First-principles data

Q: What does r2SCAN give for Cu₉In₅ intermetallic (P6̄m2)?
A: The computed energy band gap is 0.00 eV.

Task: estimate the r2SCAN+rVV10 result for Ga₂TeF₄ (Pc).
Answer: computed energy band gap 0.31 eV

Q: What does r2SCANh give for Na₂Ta₄O₁₁ (sodium tantalum oxide) (R3̄c)?
A: The computed energy band gap is 4.86 eV.
In experiments on it, the band gap is 4.3 eV (powder).

Q: What does HSE06 give for Pb₁₁Mg₁₈O₄₀ (lead magnesium oxide) (C2/m)?
A: The computed energy band gap is 1.89 eV.

Task: estimate the HSE06 result for bixbyite-type thulium(III) sulfide (remark: 4f levels left out).
Answer: computed energy band gap 3.19 eV
Measurements on Tm2S3 (cubic) find a band gap of 2.43 eV.

Task: estimate the HSE06 result for BaGe2Te3 (R-3c).
Answer: computed energy band gap 1.34 eV

Task: estimate the DD-r2SCANH with spin-orbit coupling result for K₂Ta₃Br₉ (potassium tantalum bromide) (C2/m).
Answer: computed energy band gap 2.47 eV

Q: What does r2SCAN+rVV10 give for AlTiSe₃ (aluminum titanium selenide) (C2/m)?
A: The computed energy band gap is 0.00 eV.

Q: What does HSE06 give for Ba₂Hg₆ScCr₃Os₄O₂₄ (R3̄)?
A: The computed energy band gap is 1.50 eV.

Q: What does HSE06 give for AlV2O4 (I-4m2)?
A: The computed energy band gap is 0.89 eV.

Q: What does HSE06 give for K₂NaLiNb₄O₈ (P3̄m1)?
A: The computed energy band gap is 2.23 eV.

Q: What does HSEsol give for Cs₄Sb₂IBrCl₁₀ (Cmmm)?
A: The computed energy band gap is 0.44 eV.

Q: What does HSE06 give for vacancy-ordered double perovskite cesium hexabromostannate (Fm3̄m)?
A: The computed energy band gap is 2.36 eV.

Q: What does r2SCAN give for MnCo₃ intermetallic (P4/mmm)?
A: The computed energy band gap is 0.00 eV.

Task: estimate the r2SCAN result for Mn2In (I4/mmm).
Answer: computed energy band gap 0.00 eV

Q: What does r2SCAN+rVV10 give for Zn2BeSe3 (P31)?
A: The computed energy band gap is 2.63 eV.

Q: What does r2SCAN give for Ca3Mn2Ni4As6 (I4/mmm)?
A: The computed energy band gap is 0.00 eV.

Task: estimate the evGW0 result for 1T'''-molybdenum disulfide (P31m).
Answer: computed energy band gap 1.05 eV

Q: What does r2SCAN+U give for BiMoO₃ (bismuth molybdenum oxide) (R3c)?
A: The computed energy band gap is 2.07 eV.

Q: What does r2SCAN give for Cs2Au2CdBi2 (Ibam)?
A: The computed energy band gap is 1.25 eV.

Task: estimate the HSE06 result for Cr₂UO₆ (chromium uranium oxide) (P3̄1m).
Answer: computed energy band gap 2.73 eV

Task: estimate the r2SCAN result for Pb₇C₂ (lead carbide) (C2/m).
Answer: computed energy band gap 0.00 eV

Q: What does HSE06 give for TiTcO₄ (titanium technetium oxide) (C2/m)?
A: The computed energy band gap is 1.81 eV.

Q: What does r2SCAN give for Cr₆TeO₁₂ (R3̄)?
A: The computed energy band gap is 0.00 eV.

Task: estimate the HSE06 result for AlSeF7 (Cc).
Answer: computed energy band gap 7.26 eV

Q: What does r2SCAN give for TiCr₂AlC₂ (chromium titanium aluminum carbide) (P6₃/mmc)?
A: The computed energy band gap is 0.00 eV.

Q: What does r2SCAN give for Ca₃TiO₅ (calcium titanium oxide) (Pnma)?
A: The computed energy band gap is 3.68 eV.

Q: What does HSE06 give for CsTiF3 (P-6m2)?
A: The computed energy band gap is 1.48 eV.

Q: What does HSE06 give for olivine manganese orthogermanate?
A: The computed energy band gap is 2.90 eV.

Task: estimate the r2SCAN result for Mg₂TaO₄ (magnesium tantalum oxide) (P1) (NM calculation).
Answer: computed energy band gap 0.92 eV

Task: estimate the r2SCAN+rVV10 result for Rh₂Si₂Se (P2₁).
Answer: computed energy band gap 0.00 eV

Q: What does r2SCAN+rVV10 give for InAsSe₃ (Pnma)?
A: The computed energy band gap is 0.84 eV.